{"compound": "Mo2SeTe3", "space_group": "Cm", "system": "sheet, 2 layers", "method": "v2-sregTM", "electron effective mass [m0]": 0.68}
{"compound": "strontium calcium ruthenium oxide (Sr3CaRu2O9)", "space_group": "P21/c", "system": "Zr atom occupying a Sr lattice site (ZrSr) (site 3 of 3), 1 out of 12", "method": "HSE06", "remark": "not the ground state; doubtful: it includes the strain energy of another functional's geometry", "substitution energy E_sub [eV]": -1.60}
{"compound": "Ca4In3", "space_group": "R-3", "method": "HSE06", "density of electronic states g(E) within roughly 0.4 eV on either side of the Fermi level [states/eV per atom]": 0.402}
{"compound": "TiTaW", "space_group": "P3m1", "system": "Mo substituting for Ta, 1 in 9", "method": "r2SCAN+rVV10", "remark": "doubtful: it includes the strain energy of another functional's geometry", "substitution energy E_sub [eV]": -0.24}
{"compound": "cadmium gallium oxide (CdGa2O4)", "space_group": "P-42m", "system": "neutral Cd-site vacancy (VCd), periodic cell with 28 atoms", "method": "MS-B86bl", "remark": "doubtful", "computed widest gap in the density of states around EF [eV]": 1.027, "observed": "undoped CdGa2O4 (Fd-3m): band gap = 3.5 eV (powder, diffuse reflectance)"}
{"compound": "Zr4TiZn intermetallic", "space_group": "Cmmm", "method": "HISS", "computed band gap [eV]": 0.00}
{"compound": "Y2C3N6", "space_group": "P-1", "system": "Cr atom occupying an Y lattice site (CrY), 1 out of 6", "method": "DD-RSH-CAM", "computed widest gap in the density of states around EF [eV]": 3.751, "computed E_LUMO − E_HOMO [eV]": 3.751, "net spin magnetic moment per cell [μ_B]": 3, "largest local spin magnetic moment μ_spin [μ_B]": 3.002}
{"compound": "ZnSnSeTe", "space_group": "P63mc", "system": "two-dimensional structure, thickness of 2 layers", "method": "r2SCAN+rVV10", "remark": "doubtful", "valence band maximum below the vacuum level [eV]": 6.20}
{"compound": "Ga3In4As6Sb", "space_group": "R3m", "system": "neutral Ga-site vacancy (VGa) (next to 3 As and 1 Sb), periodic cell with 42 atoms", "method": "r2SCAN", "computed E_LUMO − E_HOMO [eV]": 0.000}
{"compound": "orthorhombic BeSiN2", "system": "Pd atom occupying a Be lattice site (PdBe), 1 out of 8", "method": "r2SCAN", "net spin magnetic moment per cell [μ_B]": 2, "largest local spin magnetic moment μ_spin [μ_B]": 0.976}
{"compound": "MnIr4 intermetallic", "space_group": "I4/m", "system": "(001) facet, 5.7 Å thick film", "method": "r2SCAN", "remark": "not the ground state", "average nearest-neighbor distance [Å]": 2.630, "slab thickness between the outermost nuclei [Å]": 4.018, "closest atom–atom distance [Å]": 2.603}
{"compound": "Fe2CoNi3", "space_group": "P-3m1", "system": "(10-10) surface, 8.5 Å film", "method": "r2SCAN-L", "density of electronic states g(E) within roughly 0.2 eV on either side of the Fermi level [states/eV per atom]": 1.045, "electron spin polarization in an energy window around EF [%]": -71.67, "largest local spin magnetic moment μ_spin [μ_B]": 2.898}
{"compound": "NaBa4B3N6", "space_group": "Im-3m", "system": "C substituting for N, 1 in 12", "method": "PBEsol", "net spin magnetic moment per cell [μ_B]": 1, "largest local spin magnetic moment μ_spin [μ_B]": 0.224}
{"compound": "MnAl12", "space_group": "Im-3", "system": "Ag substituting for Mn, 1 in 4", "method": "PBEsol", "density of electronic states g(E) within roughly 0.4 eV on either side of the Fermi level [states/eV per atom]": 0.336}
{"compound": "KBiSSe", "space_group": "R3m", "system": "(11-20) surface, 4.2 Å film", "method": "HSE06", "computed smallest valence-to-conduction band gap at the same k-point [eV]": 3.000}
{"compound": "Sn2MnO2Cl2", "space_group": "C2/m", "system": "two-dimensional structure, thickness of 2 layers", "method": "r2SCAN+rVV10", "remark": "not the ground state", "cleavage energy Ecl [J m⁻²]": 0.30}